DFT results

Compound; Symmetry; System; Theory; Calculated electronic band gap [eV]; experiment
tetragonal Sc2TiInO; P4/mmm; -; LDA; 0.0; -
CaCu2P2; I4/mmm; -; HSE06; 0.0; -
trigonal SnPb2Se3; P-3m1; -; HISS+SOC; 0.0; SnPb2Se3 (alloy, Fm-3m): band gap = 0.1 eV (film, doped, 2 K, infrared Landau-level magneto-spectroscopy)
cubic LuCu4In; F-43m; -; HSE06; 0.0; -
orthorhombic La2S3; Pnma; -; LDA; 0.9; La2S3 (phase not stated): band gap = 2.8 eV
spinel Zn2SiO4; -; -; WC; 2.6; Zn2SiO4 (willemite, R-3): band gap = 5.4 eV
Ti4Pt4Pb3Si; Pmm2; -; LC-ωPBE; 5.1; -
LaRh3Al2; P6/mmm; -; HSE12s+SOC; 0.0; -
wurtzite CdO; P6_3mc; +1% uniaxial strain along [1-100]; HSE06; 0.9; CdO (Fm-3m): optical gap = 2.3 eV (undoped)
monoclinic ordered Ba0.5Ca0.5AgAs0.25P0.75; Cm; -; HISS+SOC; 0.7; -
rhombohedral LuGaO3; R32; -; DD-RSH-CAM+SOC; 6.3; -
rhombohedral RbNaLiAs; R3m; -; HSE06; 0.4; -